ordered In0.5Ga0.5Sb (P3m1) by PET-MAD-S 1.6 (machine-learned potential) → energy of formation -0.2 eV/atom
NaFeHf2O6 (Amm2) by WC (remark: not the ground state; doubtful: it includes the strain energy of another functional's geometry) → energy of formation -2.4 eV/atom
NiAs-type CoSb (P63/mmc) by PBEsol → energy of formation -0.2 eV/atom; vs observed: formation enthalpy = -39.2 kJ/mol (at 298 K, by direct synthesis calorimetry)
CdBr2 (P-3m1) by SevenNet-l3i5+D3(BJ) (machine-learned potential) → energy of formation -1.1 eV/atom; vs observed: CdBr2 (C19, R-3m): formation enthalpy = -314.3 kJ/mol (298 K)
Zn5MgSe6 (Pmm2) by PBE+D2 (remark: doubtful: it includes the strain energy of another functional's geometry) → energy of formation -0.7 eV/atom
In3GaSb4 (P-43m) by LDA → energy of formation -0.1 eV/atom
AgGaSeTe (R3m) by PET-OMat-S (machine-learned potential) (remark: doubtful: it includes the strain energy of another functional's geometry) → energy of formation 0.0 eV/atom
ordered Zr0.5Ti0.5H2 (C2/m) by RPBE (remark: doubtful: it includes the strain energy of another functional's geometry) → energy of formation -0.4 eV/atom